## monoclinic HfS6Zr2 [#12]
rev-vdW-DF2 results
hole mass (harmonic mean over directions): 0.705 m_e

## AlB2-type B2Mo, under biaxial strain of -1.5% in the (11-20) plane
DFT-HSE06 results
density of states within about 0.2 eV of the Fermi level: 0.384 states/eV per atom
mean Fermi velocity: 7.998 10⁵ m/s
energy relative to the unstrained cell: 8.417 meV/atom
mean in-plane stress, positive in tension: -10.66 GPa

## rhombohedral O3Sr4 [#166], under 4 GPa
rev-vdW-DF2 results
calculated band gap: 0.0 eV

## VWS3Se [P3m1]
rVV10 results
bulk modulus: 54 GPa

## WAlO4 [P21/c]
vdW-DF2 results
density of states within about 0.4 eV of the Fermi level: 0.481 states/eV per atom

## rhombohedral MgPb3Se5Sn [#166], R-3m atomic arrangement with 0% mixed pairs
DFT-r2SCAN results
energy relative to the R3m order: -3.533 meV/atom

## V5PtC2 [Immm]
DFT-HSE06 results
volume: 11 Å³ per atom

## hexagonal O3S4Sr3Ta2 [#173]
SevenNet-0 (machine-learned potential) results
bulk modulus: 48 GPa

## tetragonal BMg3N3 [#123], under uniaxial strain of +0.5% in the [001] direction
PET-OMat-S (machine-learned potential) results
volume: 11 Å³ per atom
experimental value: unstrained BMg3N3 (P63/mmc): volume = 12.46 Å³/atom (diffraction)

## rhombohedral O3PbSn [#167], under 6 GPa
DFT-HSE06 results
calculated smallest direct gap: 4.194 eV
experimental value: O3PbSn (Fd-3m) at ambient pressure: band gap = 2.8 eV (powder, UV-vis diffuse reflectance)

## NbW2AlC2 [P63/mmc]
DFT-r2SCAN results
volume: 13 Å³ per atom

## CaAgAs [P-6m2]
DFT-PBEsol results
elastic Debye temperature: 257.0 K
experimental value: CaAgAs (P-62m): Debye temperature = 278 K (single crystal, calorimetric, low-temperature Cp/T fit with T^3 and T^5 terms)